First-principles data

Compound	Symmetry	System	Method	Remark	Result	experiment
Sn4As3Se(101) surface	I4/mmm	-	PBEsol	-	surface energy 0.48 J/m²	-
AlCa3GeTe2	R3m	-	r2SCAN+rVV10	-	shear modulus 31 GPa; Young's modulus 77 GPa	-
AlFeO3	R3c	temperature: 300	HSE06	-	share of the heat-carrying phonons' scattering that is by four-phonon collisions at 300 K by the Boltzmann equation in HSE06 2.8 %; free path beyond which half of the heat is carried at 300 K by the Boltzmann equation in HSE06 73.5 nm	-
TiCu2Na4GeO8	P-1	-	r2SCAN+U	the magnetic order is undecided	largest atomic moment 0.69 μB; magnetisation 0.14 T; lead of parallel spins over the best other order 0.0 meV per magnetic atom	-
CsNiO2	P622	-	r2SCAN+U	-	magnetic moment 0.00 μB per atom	-
Mo3ScLiO8(10-10) surface	P63mc	-	r2SCAN+U	-	ionization energy 4.86 eV	-
cubic yttrium oxyfluoride	F-43m	-	r²SCAN	-	formation energy -4.16 eV per atom	YOF (R-3m): formation enthalpy = -1235 kJ/mol, or -4.266 eV/atom (powder, 298 K, oxide melt drop solution calorimetry)
CuGe2P3	Imm2	(211) surface	r²SCAN	-	surface energy 0.91 J/m²	-
In3ZnAsSe4	R3m	-	r2SCAN+rVV10	without LO-TO splitting	highest zone-center phonon 238 cm⁻¹	-
Mg23Ba6Si(100) surface	Fm-3m	alternative termination	r²SCAN	-	surface energy 0.63 J/m²	-
zinc-blende GaP	F-43m	wavelength: 689	HSE06 with independent particles, at 689 nm	-	refractive index at 689 nm, if that lies below the direct gap, on HSE06's bands 3.02; birefringence at 689 nm, if that lies below the direct gap, on HSE06's bands 0.000	-
BiSnPS	Pmn21	-	HSE06	-	theoretical band gap 0.38 eV	-
NaLiTiOF4	Pnma	-	r2SCAN+rVV10	-	volume 12.9 Å³ per atom	-
GaN	P42/mnm	-	r²SCAN	-	volume 11.9 Å³ per atom	GaN (P63mc): volume = 11.52 Å³/atom (diffraction)
ε1-Cu3Ge	Pmmn	(101) surface	r²SCAN	-	surface energy 1.11 J/m²	-
Lu6WO12	P21/c	-	r²SCAN	-	formation energy -3.55 eV per atom	-
RbCl	P63/mmc	-	r²SCAN	-	formation energy -2.20 eV per atom	RbCl (Fm-3m): formation enthalpy = -430.5 kJ/mol (298 K, thermochemical table)
GaHg2CuTe4(001) surface	I-42m	-	r2SCAN+rVV10	-	ionization energy 4.86 eV	-
Nb3TaGa2O12(110) surface	C2/m	-	r²SCAN	may be polar	surface energy 1.08 J/m²	-
ZnCuS2	R3m	-	r²SCAN	-	density 4.36 g/cm³; energy above competing phases 47 meV/atom; cohesive energy 3.41 eV/atom; states at Fermi level 0.46 per eV per atom	-
Sn5Ag3P6	I-43m	temperature: 600, bands: hse06, carriers: holes, doping: 19	perturbation theory (r2SCAN)	-	electronic permittivity, as AMSET was given it 15.8	-
Tl4O3	P21/m	-	r²SCAN	-	shear modulus 11 GPa; Young's modulus 27 GPa	-
MgRuAlB6	Pbam	-	r²SCAN	-	volume 9.0 Å³ per atom	-
Hg2AsI	I-42d	-	HSE06+D3	-	formation energy -0.10 eV per atom	-
Sc3Si5	P-62m	-	linear response in r2SCAN	-	electron-phonon coupling λ in r2SCAN 0.51	-
TlSbSe2	C2/c	carriers: both	HSE06	-	electron mass in HSE06, in the lightest direction 0.21 mₑ; electron mass in HSE06, in the heaviest direction 1.62 mₑ; assured density-of-states mass of the electrons in HSE06 0.83 mₑ; complexity factor of the electrons in HSE06 5.6; assured complexity factor of the electrons in HSE06 4.4; least vertical distance from the electrons' band to the next, near its edge, in HSE06 0.38 eV	-
MgMo2O7	P21	(001) surface	r²SCAN	-	ionization energy 8.76 eV	-
Fe8K5S10	I4/m	-	r²SCAN	-	formation energy -0.94 eV per atom	-
WBiO2	P2/c	-	r2SCAN, with independent particles	-	film's extinction coefficient k at 365 nm 2.58; film's refractive index n at 365 nm 1.24	-
Ge3Te4	R-3m	-	r²SCAN	-	volume 29.9 Å³ per atom	-
Al10ZnO16	R3m	-	r²SCAN	-	formation energy -3.19 eV per atom	-
InLiSi(110) surface	F-43m	-	r2SCAN+rVV10	-	surface energy 0.90 J/m²	-